Q: What does rVV10 give for H₄FePtO₄ (space group No. 10)?
A: The computed band-gap energy is 0.00 eV.

Q: What does PBE+D3 give for Mg2PbAsBr3 (space group P4/mmm) (remark: doubtful: it includes the strain energy of another functional's geometry)?
A: The enthalpy of formation is -0.98 eV atom⁻¹.

Q: What does MACE-MPA-0+D3(BJ) (machine-learned potential) give for SnSiO₄ (space group No. 44)?
A: The lowest zone-centre optic mode frequency (negative when imaginary) is -108.7 cm^-1.

Q: What does PBE+U give for GdCu₆Zn₂In₄ (space group No. 71)?
A: The enthalpy of formation is -0.16 eV atom⁻¹.

Task: estimate the Stillinger-Weber (force field) result for CdZn₂S₃ (space group No. 156) (-0.8% isotropic strain within the (0001) plane).
Answer: mean atomic volume 21.2 Å³ per atom

Task: estimate the optB86b-vdW result for NbWS₂Te₂ (space group No. 156) (remark: doubtful: it includes the strain energy of another functional's geometry).
Answer: enthalpy of formation -0.61 eV atom⁻¹

Task: estimate the TPSS result for Ta₂NbVSi₂ (space group No. 156).
Answer: density of states within about 0.4 eV of the Fermi energy 0.545 states/eV per atom

Q: What does DFT-PBE give for AuBr (space group No. 141) (at a pressure of 6 GPa)?
A: The mean atomic volume is 24.5 Å³ per atom.
Experiment gives AuBr (I41/amd) at ambient pressure a volume of 27.85 Å³/atom (diffraction).

Q: What does DFT-PBEsol give for Ti₇NiSi₈ (space group No. 8) (+1.6% isotropic strain within the (100) plane)?
A: The mean atomic volume is 14.6 Å³ per atom.

Task: estimate the PBE+D3(BJ) result for 1T-HfSe₂.
Answer: mean atomic volume 24.2 Å³ per atom

Task: estimate the BLYP result for CsLaIrO₄ (space group No. 107).
Answer: density of states within about 0.2 eV of the Fermi energy 0.696 states/eV per atom

Q: What does DFT-PBE give for a freestanding sheet of Zn₂ClBr₃?
A: The average nearest-neighbour interatomic distance is 2.578 angstrom, the thickness between the outermost atoms is 3.166 angstrom, the cell length a is 3.755 angstrom, the b-axis lattice constant is 12.92 angstrom and the average distance from the Zn site to its 6 nearest neighbors is 2.607 angstrom.

Task: estimate the rev-vdW-DF2 result for NaAuSe (space group No. 129).
Answer: enthalpy of formation -0.29 eV atom⁻¹

Q: What does EAM (force field) give for AlCu (space group No. 2) (uniaxially strained by +2% along [001], zero transverse strain)?
A: The total energy per atom referenced to zero strain is 4.438 meV/atom and the σ_uniaxial (tensile > 0) is 4.978 GPa.

Task: estimate the HSE06@PBE result for zinc-blende BeSe (space group F-43m).
Answer: computed band-gap energy 3.44 eV
Measurements on it find a band gap of 4.2 eV.

Q: What does DFT-PBEsol give for Ti₂GaAl (space group No. 65) (under uniaxial strain of -0.75% in the [010] direction)?
A: The density of states within about 0.2 eV of the Fermi energy is 0.843 states/eV per atom, the average Fermi velocity is 3.208 10⁵ m/s, the total energy per atom referenced to zero strain is 0.304 meV/atom and the σ_uniaxial (tensile > 0) is -0.890 GPa.